Simulation summary

InNaTe$_{2}$ (I4/mcm) was studied in revPBE+D3, where its lattice constant a equals 8.090 Å and its lattice constant c equals 7.111 Å. As measured, it has a = 8.33 Å.
apatite Ca$_{5}$P$_{3}$O$_{12}$F was studied in AM05, where its lattice constant a equals 9.395 Å and its lattice constant c equals 6.853 Å. In the lab, Ca5P3O12F (P63/m) shows a = 9.36, c = 6.88 Å (apatite, X-ray diffraction).
Within r2SCAN+D3, gamma-Si3N4 (Fd-3m) is found to have a lattice constant a of 7.706 Å. Experiment gives it a = 7.735 Å (cubic spinel (c-Si3N4), 300 K, synchrotron x-ray powder diffraction).
SnP$_{2}$S$_{6}$ (R3) was studied in vdW-DF2, where its lattice constant a equals 6.254 Å and its lattice constant c equals 20.222 Å. Experiment gives it a = 5.999, c = 19.424 Å (layered rhombohedral R3, hexagonal setting).
Hg$_{3}$Cs$_{2}$S$_{4}$ (Ibam) was studied in rev-vdW-DF2, where its lattice constant a equals 6.289 Å, its lattice constant b equals 11.765 Å and its lattice constant c equals 14.347 Å. Experimentally, it has a = 6.278, b = 11.601, c = 14.431 Å (293 K, diffraction, on the paper's own axes).
Within B3LYP, zinc-blende BP (F-43m) is found to have a lattice constant a of 4.562 Å. As measured, it has a = 4.538 Å.
cubic elpasolite MnKCs$_{2}$F$_{6}$ was studied in PBE, where its lattice constant a equals 9.202 Å. In experiments on it, a = 9.067 Å (single crystal, single-crystal X-ray diffraction).
Within r2SCAN+rVV10, orpiment (As2S3) (P21/c) is found to have a lattice constant a of 4.280 Å, a lattice constant b of 9.634 Å, a lattice constant c of 12.196 Å and a cell angle β of 110.06 degrees. In the lab, As2S3 (P21/c) shows a = 4.22, b = 9.57, c = 11.46 Å (monoclinic layered orpiment, powder XRD, on the paper's own axes).
Na3Si17 (Fd-3m) was studied in r2SCAN, where its lattice constant a equals 14.706 Å. In experiments on it, a = 14.717 Å (single crystal, X-ray diffraction from).
Within rev-vdW-DF2, α-CaB$_{4}$O$_{7}$ is found to have a lattice constant a of 7.799 Å, a lattice constant b of 9.897 Å, a lattice constant c of 14.431 Å and a cell angle β of 121.55 degrees.
AlCaSiN$_{3}$ (Cc) was studied in BLYP, where its lattice constant a equals 9.959 Å, its lattice constant b equals 5.723 Å, its lattice constant c equals 5.109 Å and its cell angle β equals 90.05 degrees.
Within HSEsol, pseudobrookite Ti$_{2}$MgO$_{5}$ is found to have a lattice constant a of 3.699 Å, a lattice constant b of 9.635 Å and a lattice constant c of 9.921 Å. When it is measured, a = 3.745, b = 9.728, c = 9.99 Å (diffraction, on the paper's own axes).
Within revTPSS, filled skutterudite Ru$_{4}$CeP$_{12}$ is found to have a lattice constant a of 8.021 Å. Experiment gives it a = 8.038 Å (X-ray diffraction).
ZnEr$_{2}$BaO$_{5}$ (Pnma) was studied in revPBE+D3, where its lattice constant a equals 12.247 Å, its lattice constant b equals 5.677 Å and its lattice constant c equals 7.021 Å. Experimentally, it has a = 12.303, b = 5.697, c = 7.048 Å (diffraction, on the paper's own axes).
downeyite (SeO$_{2}$) was studied in revPBE+D3, where its lattice constant a equals 8.395 Å and its lattice constant c equals 5.151 Å. Experiment gives it a = 8.35 Å (tetragonal).
Within PBE+U, Mo$_{2}$S$_{3}$ (P2$_{1}$/m) is found to have a lattice constant a of 6.483 Å, a lattice constant b of 3.602 Å, a lattice constant c of 9.252 Å and a cell angle β of 103.07 degrees.
rock-salt LaSe (Fm$\bar{3}$m) was studied in HSE06+D3, where its lattice constant a equals 5.976 Å. Experiment gives it a = 6.063 Å (X-ray diffraction).
Hg$_{3}$Cs$_{2}$I$_{8}$ (Cm) was studied in revTPSS (remark: it relaxed far from the starting structure), where its lattice constant a equals 7.633 Å, its lattice constant b equals 22.538 Å, its lattice constant c equals 8.235 Å and its cell angle β equals 108.65 degrees.
Within optB86b-vdW, Mn$_{2}$ZnO$_{4}$ (I4$_{1}$/amd) is found to have a lattice constant a of 5.706 Å and a lattice constant c of 9.273 Å. As measured, it has a = 8.092 Å (tetragonally distorted spinel).
Within AM05, wurtzite-stannite Cu2CdGeS4 (Pmn21) is found to have a lattice constant a of 7.651 Å, a lattice constant b of 6.511 Å and a lattice constant c of 6.254 Å. Measurements on it find a = 7.702, b = 6.549, c = 6.293 Å (orthorhombic wurtzite-like, diffraction, on the paper's own axes).
CsScSe$_{2}$O$_{6}$ (Pnma) was studied in RPBE (remark: it relaxed far from the starting structure), where its lattice constant a equals 18.509 Å, its lattice constant b equals 5.739 Å and its lattice constant c equals 7.494 Å. Experimentally, it has a = 17.48, b = 5.604, c = 6.992 Å (298 K, diffraction, on the paper's own axes).
Within BLYP, SrMg3SiN4 (I41/a) is found to have a lattice constant a of 11.710 Å and a lattice constant c of 13.682 Å. When it is measured, a = 11.495, c = 13.512 Å (293 K, diffraction).
B2 AlIr was studied in r2SCAN0, where its lattice constant a equals 2.971 Å. Measurements on it find a = 2.977 Å (B2).
Within r2SCAN-L, A15 AlMo$_{3}$ (Pm$\bar{3}$n) is found to have a lattice constant a of 4.958 Å. In experiments on it, a = 4.95 Å (A15).
CuAl2-type Mn$_{2}$B was studied in PBE0, where its lattice constant a equals 5.393 Å and its lattice constant c equals 4.682 Å. Experiment gives Mn2B (I4/mcm) a = 5.15, c = 4.21 Å (CuAl2 type (C16)).
spinel V$_{2}$CuS$_{4}$ was studied in vdW-DF-cx, where its lattice constant a equals 9.718 Å. As measured, V2CuS4 (Fd-3m) has a = 9.824 Å (spinel).
Within HSE06, farringtonite (Mg$_{3}$P$_{2}$O$_{8}$) is found to have a lattice constant a of 5.076 Å, a lattice constant b of 8.240 Å and a cell angle β of 120.52 degrees. Experimentally, it has a = 5.079 Å (298 K, powder XRD, on the paper's own axes).
Li2In2GeSe6 (Cc) was studied in PBE+D3, where its lattice constant a equals 12.682 Å, its lattice constant b equals 7.363 Å, its lattice constant c equals 12.652 Å and its cell angle β equals 110.57 degrees. Experimentally, Li2In2GeSe6 (Cc) has a = 12.723, b = 7.453, c = 12.67 Å (single crystal, 296 K, single-crystal diffraction, on the paper's own axes).
Within B3LYP, chiolite (Al$_{3}$Na$_{5}$F$_{14}$) is found to have a lattice constant a of 7.079 Å and a lattice constant c of 10.480 Å. As measured, Al3Na5F14 (P4/mnc) has a = 7.01, c = 10.41 Å (chiolite).
hexagonal Mn$_{3}$Ge (P6$_{3}$/mmc) was studied in revPBE+D3, where its lattice constant a equals 5.096 Å and its lattice constant c equals 4.162 Å. When it is measured, a = 5.347 Å (D0_19, composition Mn3.4Ge).
GaY (Cmcm) was studied in rev-vdW-DF2, where its lattice constant a equals 4.308 Å, its lattice constant b equals 10.840 Å and its lattice constant c equals 4.043 Å. As measured, it has a = 4.302, b = 10.86, c = 4.073 Å (diffraction, on the paper's own axes).
Within HSEsol, FeB-type PtY (Pnma) is found to have a lattice constant a of 6.923 Å, a lattice constant b of 4.507 Å and a lattice constant c of 5.496 Å.